We ran DFT-r2SCAN on Ca₇Pt₂₄SnO₄₈ [Cmmm] and found that its mean atomic volume is 11.9 A^3/atom. When Zr₂N₂Se [P6₃/mmc] is calculated with DFT-HSE06, the mean atomic volume is 15.1 A^3/atom. When AuRuTe4 [P2/m] (no spin) is calculated with DFT-r2SCAN, the mean atomic volume is 27.2 A^3/atom. We ran DFT-r2SCAN on CuHg₂InS₄ [I4̄2m] and found that its mean atomic volume is 23.5 A^3/atom. We ran r²SCAN+rVV10 on Cs₄AuCl₃ [P4/mmm] and found that its mean atomic volume is 34.8 A^3/atom. When B2 PdAl is calculated with DFT-PBEsol, the mean atomic volume is 14.1 A^3/atom. When CoIn₂₄Si₁₁S₃₆ [P1] is calculated with r²SCAN+rVV10, the mean atomic volume is 24.9 A^3/atom. When Y₃Cu₂ [Cmmm] is calculated with DFT-r2SCAN, the mean atomic volume is 24.2 A^3/atom. We ran r²SCANh on CaMg7Zn24O32 [P1] and found that its mean atomic volume is 11.9 A^3/atom. We ran DFT-r2SCAN on La3Ni6Al2 [Im-3m] and found that its mean atomic volume is 17.4 A^3/atom. When Ca₂Pd₃Cu [R3̄m] is calculated with DFT-r2SCAN, the mean atomic volume is 18.2 A^3/atom. When Cs2HgSnTe4 [I-42m] is calculated with r²SCAN+rVV10, the mean atomic volume is 38.8 A^3/atom. We ran r²SCAN+rVV10 on α-HC(NH₂)₂SnI₃ [Amm2] and found that its mean atomic volume is 20.6 A^3/atom. Experimentally, HC(NH2)2SnI3 (Amm2) has a volume of 21.13 Å³/atom (340 K, diffraction). When V₂Sb [Pmmn] is calculated with DFT-r2SCAN, the mean atomic volume is 17.6 A^3/atom. We ran DFT-r2SCAN on LiHfSe₂ [P3̄m1] and found that its mean atomic volume is 19.8 A^3/atom. We ran DFT-r2SCAN on Ba₂₄ZrMo₇O₄₈ [P1] and found that its mean atomic volume is 16.4 A^3/atom. We ran r²SCAN+rVV10 on Zr₂CoCuGe₂ [P3m1] and found that its mean atomic volume is 15.9 A^3/atom. We ran DFT-r2SCAN on Tl2WO4 [C2] and found that its mean atomic volume is 19.7 A^3/atom. When A15 Zr₃Sn is calculated with DFT-r2SCAN, the mean atomic volume is 22.4 A^3/atom. Experimentally, it has a volume of 22.31 Å³/atom (diffraction). When Bi₂MgTe₄ [R3̄m] is calculated with r²SCAN+rVV10, the mean atomic volume is 32.6 A^3/atom. We ran HSEsol on ordered Cd₀.₅Zn₀.₅Te₀.₂₅Se₀.₇₅ [C2] and found that its mean atomic volume is 26.3 A^3/atom. We ran r²SCAN+rVV10 on AgIn₂₄As₇Se₂₄ [P1] and found that its mean atomic volume is 28.9 A^3/atom. When DyAsTe [Pnma] is calculated with HSE06+D3, the mean atomic volume is 23.5 A^3/atom. Experiment gives it a volume of 24.71 Å³/atom (153 K, diffraction). We ran r²SCAN+rVV10 on Sn₃Se₃S [P2₁/m] and found that its mean atomic volume is 26.2 A^3/atom.